Computed values

Li2SO3 in Cc by DFT-LDA → total (electronic + ionic) dielectric constant 6.9
intermetallic TiTa2Co9 in P4/mmm, at p = 7.5 GPa by GGA-PBEsol → a-axis lattice constant 3.538 Å, length of lattice vector c 10.59 Å, D_calc 11.78 g/cc, ⟨d_NN⟩ 2.484 Å, d_min(Ta–first shell) 2.502 Å, largest Ta–ligand distance in the first coordination shell 2.521 Å
EuSr2AlBi3 in Cmce by PBE+U → formation energy per atom -0.71 eV/atom
ReWSe2Te2 in P-6m2 by GGA-PBE → density of states within about 0.2 eV of the Fermi energy 0.422 states/eV per atom
ZnPbO2 in P4mm by vdW-DF-cx (remark: doubtful: it relaxed to a cell whose proportions differ from the given one's by over 8%) → calculated direct gap E_g,dir 1.914 eV
lanthanum lutetium oxide (LaLuO3) in P3m1 by WC (remark: doubtful: it includes the strain energy of another functional's geometry) → formation energy per atom -3.56 eV/atom
ordered Ga0.5Al1.5O3 in R-3, +2% [11-20] uniaxial strain by PBE0@PBE → calculated bandgap 6.92 eV; vs experiment: Ga0.5Al1.5O3 (alloy, R-3c): band gap 7.88 eV (film, XPS energy-loss onset)
SnSi4C3Ge2 in R3m, at p = 6 GPa by WC → average volume per atom 14.8 Å³/atom